Within MACE-MPA-0 (machine-learned potential), ZrB (zirconium monoboride) (space group Cmcm) is found to have a volume of 13.5 A^3/atom. zinc-blende gallium(III) phosphide was studied in MS2, where its volume equals 20.7 A^3/atom. Experimentally, it has a volume of 20.24 Å³/atom (diffraction).